Simulation summary

| formula | symmetry | case | theory | remark | result | observed |
|---|---|---|---|---|---|---|
| Hf3 S1 Se2 Te3 | R3, rhombohedral | 2D form, 1 layer | BEEF-vdW | doubtful | ionisation energy 4.98 eV | - |
| (100)-oriented Pb2 Se1 Te1 surface | Pmn2$_1$, orthorhombic | 6.8 Å film | HSE06 | - | theoretical minimum direct band gap 1.376 eV | bulk PbSe0.5Te0.5 (alloy, Fm-3m): band gap 0.3 eV (300 K, optical gap) |
| CoPS (cobalt phosphosulfide) | P2$_1$/c, monoclinic | - | PBEsol | doubtful: the gap is so narrow that the bands may be inverted | electron effective mass m* 1.39 m_0 | - |
| Pd$_2$Si (palladium silicide) | P4/nmm, tetragonal | - | r2SCAN | - | density of states N(E) averaged over approximately E$_F$ ± 0.2 eV 0.127 states/eV per atom | - |
| Ca1 La1 O4 | Cm, monoclinic | - | r2SCAN | doubtful: it includes the strain energy of another functional's geometry | formation enthalpy -2.55 eV atom⁻¹ | - |
| ScRhCuAl | F-43m | - | r2SCAN | - | cell parameter a 6.195 Å | - |
| (11-20)-oriented Al4 Pd1 Si1 surface | R-3m, rhombohedral | 4.2 Å film | r2SCAN | doubtful | density of states N(E) averaged over approximately E$_F$ ± 0.2 eV 0.402 states/eV per atom | - |
| (010)-oriented Au2 Ca7 Pd2 surface | Imm2, orthorhombic | 7.6 Å film | r2SCAN | - | mean nearest-neighbour distance 2.885 Å; film thickness (nucleus to nucleus) 6.108 Å; minimum nearest-neighbour distance 2.798 Å | - |